Computed values

Within DFT (r2SCAN), triclinic HfSnSiGeO$_7$ (P1, #1) (remark: without LO-TO splitting) is found to have a highest optical phonon frequency at Γ of 954 1/cm.
Within GFN1-xTB (tight binding), hexagonal InP (P6$_3$/mmc, #194) (P = 2 GPa) (remark: without LO-TO splitting) is found to have a highest optical phonon frequency at Γ of 263 1/cm. When InP (zinc blende (B3), F-43m) at ambient pressure is measured, the highest zone-centre phonon is 306.9 cm⁻¹ (confocal micro-Raman).